r²SCAN+rVV10 predicts that Ta$_5$Co(010) surface [Cmmm, no. 65] (13.3 Å film) has a density of states within about 0.2 eV of the Fermi energy of 0.960 states/eV per atom.
r²SCAN+SOC gives the neutral Ta vacancy (V$_{Ta}$) in TaNb$_2$WS$_8$ [P$\bar{6}$m2, no. 187] (48-atom cell) a density of states within about 0.4 eV of the Fermi energy of 0.493 states/eV per atom.
optB86b-vdW predicts that neutral H in an interstitial position (H$_{i}$) in Cr$_3$B$_2$ [P4/mbm, no. 127] (30-atom cell, B-rich) (remark: doubtful: it includes the strain energy of another functional's geometry) has a formation energy of 0.71 eV.
LDA gives the (10-10) surface of ReO3 [P6/mmm] (12.3 Å film) a calculated VBM–CBM gap of 0.00 eV. In the lab, bulk ReO3 (Pm-3m) shows a band gap of 0 eV (a metal, no gap).
GGA-PBEsol predicts that ZrNb$_2$Mo(110) surface [P4/mmm, no. 123] (4.6 Å film) has a surface energy per unit area of 2.21 J/m².
HISS gives CoCu(10$\bar{1}$1) surface [R$\bar{3}$m, no. 166] (6.4 Å film) a work function of 4.45 eV.
SevenNet-0 (machine-learned potential) predicts that Ni$_3$B (trinickel boride) [I$\bar{4}$, no. 82] has a shear modulus (VRH average) of 53.23 GPa, a Hill-averaged Young's modulus of 148.2 GPa, an elastic stiffness c11 of 270.7 GPa, an elastic stiffness c12 of 228.1 GPa, an elastic stiffness c13 of 185.0 GPa and an elastic stiffness c33 of 316.8 GPa.
GGA-PBEsol gives Ir$_2$Ni$_5$Ga(110) surface [Fmmm, no. 69] (8.3 Å film) a density of states within about 0.2 eV of the Fermi energy of 1.590 states/eV per atom.
MACE-MPA-0 (machine-learned potential) gives μ-phase Ta$_7$Ni$_6$ a frequency of the lowest Γ-point optical mode (negative values denote imaginary frequencies) of 56.14 1/cm.
GGA-PBEsol gives Sb substituting for S (site 1 of 3) in In2S3 [I41/amd] (1 in 24) (remark: doubtful) a total magnetic moment per cell of 0.110 Bohr magnetons and a maximum local spin moment of 0.033 Bohr magnetons.
GGA-PBEsol gives SrPd$_2$P$_4$ [I4/mmm, no. 139] an elastic stiffness c33 of 153.6 GPa, an elastic stiffness c44 of 27.80 GPa, a Voigt-Reuss-Hill Poisson ratio ν$_{VRH}$ of 0.348, a polycrystalline longitudinal elastic wave velocity v$_l$ of 5.363 km s⁻¹, a transverse elastic wave velocity in the polycrystal of 2.586 km s⁻¹ and an elastic Debye temperature θ$_D$ of 324.6 K.
LDA predicts that Mg$_2$FeGa$_3$(10$\bar{1}$0) surface [P6$_3$/mmc, no. 194] (13.5 Å film) has a total magnetic moment per atom of 0.18 μB/atom.
HSE gives neutral antisite Cu on the P sublattice (Cu$_{P}$) in K$_3$Cu$_3$P$_2$ [R$\bar{3}$m, no. 166] (32-atom cell) a calculated largest energy gap near the Fermi level of 0.999 eV and a calculated E$_{LUMO}$ − E$_{HOMO}$ of 0.999 eV.
GGA-PBEsol predicts that monoclinic NaLiZnSe2 [C2/m, No. 12] has an E$_f$ of -0.96 eV per atom.
HSE predicts that Pt2Te3 [R-3m] has a density of states within about 0.4 eV of the Fermi energy of 0.228 states/eV per atom.
HSE predicts that Ti4ZnGeC2 [P-6m2] has a calculated VBM–CBM gap of 0.00 eV.